Computed values

r2SCAN+SOC run on BN3Sr3 (space group P4/mmm) finished: calculated smallest direct gap = 0.864 eV
HSE06 hybrid DFT run on Se2Te (space group Fdd2) finished: calculated smallest direct gap = 1.240 eV
HISS run on Cs2MgH4 (cesium magnesium hydride) (space group I4/mmm), +2.4% (100) biaxial strain finished: calculated smallest direct gap = 4.597 eV
GGA-PBEsol run on MgZn2Ga2O6 (magnesium zinc gallium oxide) (space group R3m) finished: calculated smallest direct gap = 1.410 eV
r2SCAN meta-GGA run on SrAg2Se2 (space group I4/mmm) finished: calculated smallest direct gap = 1.119 eV
HSE06 hybrid DFT run on LaCu2InO4 (lanthanum copper indium oxide) (space group P-3m1), -1.5% (0001) biaxial strain finished: calculated smallest direct gap = 2.541 eV, strain energy per atom = 3.907 meV atom⁻¹, mean in-plane normal stress in the tension-positive convention = -2.643 GPa
DFT-LDA run on Ga3AlN4 (gallium aluminum nitride) (space group R3m), +0.8% axial strain in the [11-20] direction finished: calculated smallest direct gap = 2.151 eV; vs observed: Ga3AlN4 (alloy, P63mc): band gap = 3.95 eV (film, 106 nm, 300 K, spectroscopic ellipsometry)
DD-r2SCANH run on In5GaAl2O12 (indium gallium aluminum oxide) (space group P1) finished: calculated smallest direct gap = 4.782 eV
PBEsol+D3(BJ) run on CsInBr3 (cesium indium bromide) (space group Imm2), -3% (001) biaxial strain finished: calculated smallest direct gap = 2.559 eV
GGA-PBEsol run on Al3In2P4Sb (space group Cm) finished: calculated smallest direct gap = 1.234 eV
HSE06 hybrid DFT run on Na4RaP2 (sodium radium phosphide) (space group R-3m), -1% axial strain in the [1-100] direction finished: calculated smallest direct gap = 1.345 eV, strain energy per atom = 0.491 meV atom⁻¹, uniaxial stress (+ tensile, − compressive) = -0.600 GPa
HSE06 hybrid DFT run on LiAuCl2 (space group I-42d) finished: calculated smallest direct gap = 2.537 eV
sX-LDA run on GeSi2 (space group I41/amd) finished: calculated smallest direct gap = 0.728 eV
TASK run on GeMgO6Sc2 (space group P-3m1), -1.6% (0001) biaxial strain finished: calculated smallest direct gap = 0.802 eV
DD-RSH-CAM run on CdGeSe4Zn (space group I-4), -2.4% axial strain in the [100] direction finished: calculated smallest direct gap = 2.130 eV
DD-r2SCANH run on MgGa2SnO6 (magnesium gallium tin oxide) (space group R3) finished: calculated smallest direct gap = 5.761 eV
HSE06+D3(BJ) run on HfSnS4 (hafnium tin sulfide) (space group P3m1), -1.5% (0001) biaxial strain finished: calculated smallest direct gap = 2.564 eV
HISS run on 1T-PtS2 (space group P-3m1) finished: calculated smallest direct gap = 2.134 eV
PBE0+SOC run on tetragonal copper cadmium germanium selenide finished: calculated smallest direct gap = 1.486 eV; vs observed: band gap = 1.2 eV (α, stannite type)
QSGW run on MgZrN2 (space group R-3m), +2% biaxial strain in the (0001) plane finished: calculated smallest direct gap = 3.515 eV
DD-r2SCANH run on half-Heusler GaPtTa finished: calculated smallest direct gap = 1.487 eV
DD-RSH-CAM run on BeCd2ZnS4 (beryllium cadmium zinc sulfide) (space group R3m) finished: calculated smallest direct gap = 3.126 eV
TPSS run on ClCsHRb (space group R3m), +1.6% (0001) biaxial strain finished: calculated smallest direct gap = 4.018 eV
DFT-LDA run on O7P2Te2 (space group C2/m) finished: calculated smallest direct gap = 1.254 eV
HSE06 hybrid DFT run on IGZO (InGaZnO4) (space group R3m), +1.5% axial strain in the [1-100] direction finished: calculated smallest direct gap = 2.963 eV; vs observed: unstrained InGaZnO4 (R-3m): band gap = 3.5 eV (single crystal)
PBEsol+U run on calcium metavanadate (CaV2O6) (space group C2/m) finished: calculated smallest direct gap = 3.063 eV
HSE06+D3 run on At2Hg (space group P42/nmc) finished: calculated smallest direct gap = 1.220 eV
r2SCAN0+SOC run on CdSSeTe2Zn3 (space group Cm) finished: calculated smallest direct gap = 2.482 eV
GW (G0W0@r2SCAN) run on NaLiCdO2 (space group C2/m), +1.5% biaxial strain in the (001) plane finished: calculated smallest direct gap = 2.595 eV
PBEsol+D3(BJ) run on CdZnSnSe4 (cadmium zinc tin selenide) (space group I-4), -1% (001) biaxial strain finished: calculated smallest direct gap = 0.762 eV
DD-r2SCANH run on In3GaAl2N6 (indium gallium aluminum nitride) (space group P3m1), -2.4% (0001) biaxial strain finished: calculated smallest direct gap = 1.817 eV
LAK run on Zr2N2O (space group C2/m) finished: calculated smallest direct gap = 2.446 eV